RPBE run on cochromite (cobalt chromite) finished: static dielectric constant = 18
rev-vdW-DF2 run on CoF2 in P42/mnm (remark: in its own antiferromagnetic order) finished: net magnetic moment μ = 0.0 μ_B/atom
GGA-PBE run on RbCuZrS₃ in Cmcm, No. 63 finished: average volume per atom = 23 Å³ per atom
rev-vdW-DF2 run on Na₂Ti₂As₂O in I4/mmm, No. 139 finished: net magnetic moment μ = 0.0 μ_B/atom
HSE06+D3 run on TiAl3-type TaPd₃ finished: average volume per atom = 14 Å³ per atom; vs experiment: volume = 15.01 Å³/atom (diffraction)
HSE run on molybdenum sesquisulfide (Mo₂S₃) in P2₁/m, No. 11 finished: m_spin(Mo) = 0.12 Bohr magnetons
r2SCAN+D4 run on chalcopyrite silver aluminum telluride finished: heat of formation = -0.4 eV/atom
r²SCAN run on dwornikite (NiSO₄·H₂O) finished: m_spin(Ni) = 1.70 Bohr magnetons
SCAN run on AlB2-type manganese diboride finished: heat of formation = -0.3 eV/atom; vs experiment: formation enthalpy = -94.1 kJ/mol (hexagonal, 298.15 K)
r2SCAN+D4 run on Ag₂In₂GeSe₆ in Cc, No. 9 finished: theoretical bandgap = 0.8 eV; vs experiment: band gap = 1.62 eV (100 K, optical absorption edge)
optB86b-vdW run on LuIr₂ in Fd-3m, No. 227 finished: heat of formation = -0.8 eV/atom
PBEsol, Reuss's bound at 300 K, on the crystal relaxed again in that run on wolframite-type zinc tungstate finished: bulk modulus B0 = 143 GPa; vs experiment: bulk modulus = 145 GPa (wolframite)